monoclinic Sr2SiF8 (C2/m), uniaxially strained by +2% along [001] / GGA-PBEsol / lowest optical-branch frequency at the BZ center (negative for an imaginary mode) 76.93 cm⁻¹
rhombohedral FrRb2Ag3Sb2 (R-3m) / PET-MAD-S 1.6 (machine-learned potential) / compression modulus 19 GPa
rhombohedral ordered Mg0.4Zn0.6S0.6Te0.4 (R3m) / PET-OMAD-S (machine-learned potential) / formation enthalpy -0.77 eV per atom
rhombohedral SrNiAuCd (R3m), under biaxial strain of +4.5% in the (11-20) plane / r²SCAN / atomic volume 24.6 Å³ per atom
rhombohedral Pb3GeSi6 (R3m) / SCAN+rVV10 (remark: doubtful: it includes the strain energy of another functional's geometry) / formation enthalpy 0.33 eV per atom
orthorhombic CdSn3TeSSe2 (Amm2) / GGA-PBEsol / atomic volume 26.4 Å³ per atom
rhombohedral ordered Cd0.75Zn0.25Te (R3m) / r²SCAN / atomic volume 33.6 Å³ per atom
cubic BN (boron nitride) (F-43m), uniaxially strained by -2.4% along [001] / GGA-PBEsol (remark: without LO-TO splitting) / top zone-centre optical mode 1078 cm⁻¹ [experimental value: unstrained BN (zinc blende (cubic), F-43m): highest zone-centre phonon 1056 cm⁻¹ (Raman scattering)]
tetragonal BeMgZn2Te4 (P-42m) / HSE06 / atomic volume 28.3 Å³ per atom
orthorhombic NiPdAg4 (Pmmm) / r²SCAN / DOS within ~0.2 eV of E_F 0.461 states/eV per atom
tetragonal Hf3Zn2In (P4/mmm) / GGA-PBEsol / DOS within ~0.2 eV of E_F 0.737 states/eV per atom / polycrystalline shear modulus in the Voigt-Reuss-Hill approximation 54.87 GPa / Hill-averaged Young's modulus 142.0 GPa / C11 165.9 GPa / C12 93.03 GPa / C13 87.32 GPa
monoclinic Bi2Te2O7 (C2/m), uniaxially strained by -1% along [100] / r²SCAN / calculated minimum direct band gap 3.361 eV
cubic ordered Hf0.25Zr0.75C (Pm-3m) / HSE06 (remark: doubtful: it includes the strain energy of another functional's geometry) / formation enthalpy -1.02 eV per atom
monoclinic LaHS2 (P2_1/m), -3% [100] uniaxial strain, lateral dimensions fixed / r²SCAN / lowest optical-branch frequency at the BZ center (negative for an imaginary mode) 69.85 cm⁻¹
orthorhombic Sb2ZrO5 (Cmc2_1) / HSE06 / calculated band gap 3.65 eV
rhombohedral CsK2BiF6 (R3), pressurized to 3 GPa / r2SCAN+D3(BJ) / average high-frequency dielectric constant 2.303 / directionally averaged long-wavelength refractive index 1.518 / birefringence (n_e − n_o) -0.023